Computed values

compound; space group; case; method; remark; result; experimental value
N4 Si2 Sn1; Imma; -; DFT-r2SCAN; -; volume per atom 10 Å³/atom; -
La1 O3 Sb1; P21/m; -; DFT (LDA); doubtful: it includes the strain energy of another functional's geometry; formation enthalpy -2.6 eV per atom; -
Co2 Ir2 Mg2 O9; P-3c1; -; PBE+U; -; net magnetization 0.1 μ_B/atom; -
Ge1 O8 Si1 Zn4; I-4; -0.75% uniaxial strain along [001]; HSE06@PBE; -; theoretical band gap 4.3 eV; -
MgO; Fm-3m; +1.6% biaxial strain in the (001) plane; DFT-PBE; -; electron band mass 0.34 m_e; -
MnZn13; C2/m; -; SevenNet-l3i5 (machine-learned potential); -; formation enthalpy 0.0 eV per atom; -
Si5GeN8; Pm; +1.2% uniaxial strain along [010]; GFN1-xTB (tight binding); -; volume per atom 12 Å³/atom; -
Mg3 O4 Zn1; P4/mmm; -; DFT-PBEsol; -; "shear modulus (VRH average) 110.4 GPa; polycrystalline Young's modulus (Hill) 271.6 GPa; relative energy vs. the Pm-3m polymorph 2.48 meV/atom"; -
Hf1 O8 Ti3; C222; -; DFT-PBEsol; -; volume per atom 12 Å³/atom; -
Cd4 Mn2 Se3 Te3; Pm; -; RPBE; -; net magnetization 0.8 μ_B/atom; -
BaPbNb2O6; Fm-3m; -; MACE-MPA-0 (machine-learned potential); without LO-TO splitting; highest Γ-point phonon frequency 588 cm^-1; -
Al1 C1 Nb1 Ti1; P3m1; -; DFT (LDA); -; average DOS within approximately ±0.4 eV of the Fermi level 0.365 states/eV per atom; -
F1 Fe1 O1; P42/m; -; PBE+U; -; "cell length a 6.652 Å; unit cell dimension c 3.067 Å"; -
Al2 C4 Nb3 Ti3; P-3m1; -1% biaxial strain in the (0001) plane; rSCAN; -; volume per atom 13 Å³/atom; -
Al3 Cu1 Ni1; P-3m1; -; DFT-PBE; -; "calculated density 4.688 g/cc; mean nearest-neighbor separation 2.437 Å; cell length a 4.110 Å; unit cell dimension c 9.838 Å; average distance from the Ni site to its 11 nearest neighbors 2.570 Å"; -
Cl4 Li2 Mn1; Fmmm; +3% biaxial strain in the (001) plane; DFT-PBEsol; doubtful; orientationally averaged effective hole mass (harmonic average) 3.173 m_e; -
fluorite-type AuIn2; -; -; AM05; -; formation enthalpy -0.2 eV per atom; formation enthalpy -18 kcal/mol (298.15 K)
C2 Nb1 Si1; P3m1; -; DFT-PBE; -; average DOS within approximately ±0.4 eV of the Fermi level 0.360 states/eV per atom; -
Li4Fe3CoS8; R-3m; -; DFT-PBEsol; -; net magnetization 0.2 μ_B/atom; -
V2MnCoBi2; R3m; on the lattice of V2MnCoSb2; DFT-PBE; -; "single-crystal elastic constant C33 229.6 GPa; single-crystal elastic constant C44 63.01 GPa"; -
cubic AlP; -; at 3 GPa; DFT-PBEsol; -; "cell length a 5.409 Å; calculated density 2.433 g/cc; mean nearest-neighbor separation 2.342 Å; shortest Al–neighbor distance in the first coordination shell 2.342 Å; d_max from Al to its first coordination shell 2.342 Å; volumetric strain -3.181 %"; "AlP (F-43m) at ambient pressure: a = 5.467 Å; AlP (cubic, F-43m) at ambient pressure: density 2.4 g/cm³ (300 K)"
monoclinic MgWO4; -; +0.8% biaxial strain in the (100) plane; DFT-PBEsol; doubtful; orientationally averaged effective hole mass (harmonic average) 4.252 m_e; -
cooperite (PtS); -; +1% biaxial strain in the (100) plane; GW (G0W0@PBE); -; theoretical minimum direct band gap 1.128 eV; unstrained PtS (P42/mmc): band gap 0.64 eV (thermal gap)
Re2 S1 Se3; P3m1; -; rSCAN; -; average DOS within approximately ±0.2 eV of the Fermi level 0.701 states/eV per atom; -